Simulation summary

Task: estimate the vdW-DF3-opt1 result for BiSbP₂Te₆ (space group Cm, No. 8).
Answer: volume 29.8 Å³/atom

Q: What does DFT-HSE06 give for Rh2NiCuAl4 (space group Amm2) (at 10 GPa)?
A: The volume is 12.2 Å³/atom.

Q: What does rev-vdW-DF2 give for SrGe2I6 (space group C2/m) (+2% biaxial strain in the (001) plane)?
A: The volume is 40.0 Å³/atom.

Q: What does DFT-r2SCAN give for Ca3BeGe6 (space group Pm)?
A: The volume is 22.6 Å³/atom.

Q: What does DFT (LDA) give for Ir3Co (space group I4/mmm) (-1% uniaxial strain along [001]) (remark: doubtful)?
A: The volume is 12.8 Å³/atom.

Task: estimate the HSE06+D3 result for HfSe₃ (hafnium triselenide) (space group Cmcm, No. 63) (biaxial ε∥ = -1%, (010) plane).
Answer: volume 23.7 Å³/atom

Q: What does PET-OMat-S (machine-learned potential) give for SnHg2Zn2Se5 (space group R3m)?
A: The volume is 29.0 Å³/atom.

Task: estimate the DFT-r2SCAN result for PtNi₁₅ (space group P6̄m2, No. 187).
Answer: volume 10.9 Å³/atom

Q: What does DFT-PBEsol give for Mg₂Au₅P₂ (space group P4/mmm, No. 123)?
A: The volume is 17.5 Å³/atom.

Q: What does DFT-PBEsol give for Sr3Cu2Fe2O5S2 (space group I4/mmm) (-2% biaxial strain in the (001) plane)?
A: The volume is 13.5 Å³/atom.

Task: estimate the PET-OMat-S (machine-learned potential) result for TiNb₂Si₂ (space group P4/mbm, No. 127) (biaxial ε∥ = -1.5%, (001) plane).
Answer: volume 15.5 Å³/atom

Task: estimate the DFT-HSE06 result for Hf2PdN (space group Cmcm) (+3% uniaxial strain along [100]).
Answer: volume 15.2 Å³/atom

Q: What does DFT-r2SCAN give for Cu2CdSnS3Se (space group Cc)?
A: The volume is 22.2 Å³/atom.

Q: What does DFT-PBEsol give for SnCd4Te5 (space group R3m)?
A: The volume is 36.1 Å³/atom.

Task: estimate the DFT-PBEsol result for SiAl₂C (space group R3̄m, No. 166).
Answer: volume 14.1 Å³/atom

Q: What does PET-OMat-S (machine-learned potential) give for Sc₂MnCuSi₄ (space group Amm2, No. 38)?
A: The volume is 15.5 Å³/atom.

Task: estimate the MACE-MPA-0 (machine-learned potential) result for Al₂Hf₂O₇ (space group C2/m, No. 12).
Answer: volume 12.7 Å³/atom

Q: What does DFT-PBEsol give for Ag2NiRhAl2 (space group P4mm) (at 5 GPa)?
A: The volume is 13.7 Å³/atom.

Task: estimate the PET-MAD-S 1.6+D3(BJ) (machine-learned potential) result for YLuCl₂Br₄ (space group C2, No. 5).
Answer: volume 33.0 Å³/atom

Q: What does DFT-r2SCAN give for Li₄Au₃Sb (space group I4/mmm, No. 139)?
A: The volume is 16.1 Å³/atom.

Q: What does MACE-MPA-0 (machine-learned potential) give for Ca₃GeSe₄ (space group P4/mmm, No. 123)?
A: The volume is 25.8 Å³/atom.

Q: What does DFT-r2SCAN give for PuAl (space group P4/mmm, No. 123)?
A: The volume is 21.8 Å³/atom.

Q: What does DFT-r2SCAN give for Ba₂SnO₂Te₂ (space group P2₁/m, No. 11)?
A: The volume is 33.8 Å³/atom.

Experimentally, LiGaS2 (Pna21) has a volume of 20.01 Å³/atom (diffraction).
Q: What does PET-OMat-S (machine-learned potential) give for LiGaS₂ (lithium thiogallate) (space group Amm2, No. 38)?
A: The volume is 20.5 Å³/atom.

Measurements on C28H18N2O2 (P21/c) at ambient pressure find a volume of 9.75 Å³/atom (296 K, diffraction).
Q: What does r²SCAN+D3(BJ) give for C₂₈H₁₈N₂O₂ (space group P2₁/c, No. 14) (pressure: 3 GPa)?
A: The volume is 8.0 Å³/atom.

Q: What does DFT-PBEsol give for MnFe₈Co₃Pd₄ (space group P4mm, No. 99)?
A: The volume is 12.0 Å³/atom.

Q: What does rev-vdW-DF2 give for TaPt₄SSe₉ (space group P3m1, No. 156)?
A: The volume is 21.2 Å³/atom.

Task: estimate the DFT-PBEsol result for Nb₂Co₈NiGa (space group P3m1, No. 156).
Answer: volume 11.6 Å³/atom

Task: estimate the rSCAN result for YFeGa (space group P4/nmm, No. 129).
Answer: volume 18.9 Å³/atom

Task: estimate the DFT-PBEsol result for Mn₂In₃ (space group P4/m, No. 83) (remark: not the ground state).
Answer: volume 17.9 Å³/atom

Q: What does DFT-r2SCAN give for SbGaN₂ (space group P3̄m1, No. 164)?
A: The volume is 13.7 Å³/atom.

Task: estimate the TM result for WAg₁₂ (space group Im3̄, No. 204).
Answer: volume 17.4 Å³/atom